First-principles data

[GFN1-xTB (tight binding)] famatinite-type AlGa3As4, +3% strain applied along the [100] axis: atomic volume = 24 Å^3/atom
[r2SCAN] vacancy-ordered double perovskite rubidium hexachlorozirconate: atomic volume = 29 Å^3/atom; vs experiment: volume 29.29 Å³/atom (diffraction)